| crystal | symmetry | case | functional | volume [Å³/atom] | measured |
|---|---|---|---|---|---|
| SrLaCuCrO5 | C2/m | - | r²SCAN | 13 | - |
| tetragonal Pa2InGe2 | P4/mbm | NM calculation | r²SCAN | 22 | - |
| LiGaSiO4 | Fdd2 | - | r²SCAN | 13 | LiGaSiO4 (R3): volume = 11.64 Å³/atom (diffraction) |
| orthorhombic BiMn2O2(PO4) | Cmcm | - | r2SCAN+U | 13 | - |
| hexagonal KLiTe | P63/mmc | - | r²SCAN | 31 | KLiTe (P4/nmm): volume = 30.12 Å³/atom (diffraction) |
| monoclinic Eu2Os3B5 | C2 | - | GGA-PBE | 14 | volume = 14.34 Å³/atom (diffraction) |
| rhombohedral Na3Cu7S7 | R3m | - | r²SCAN | 17 | - |
| monoclinic P4O6S2 | C2/c | - | r2SCAN+D4 | 17 | - |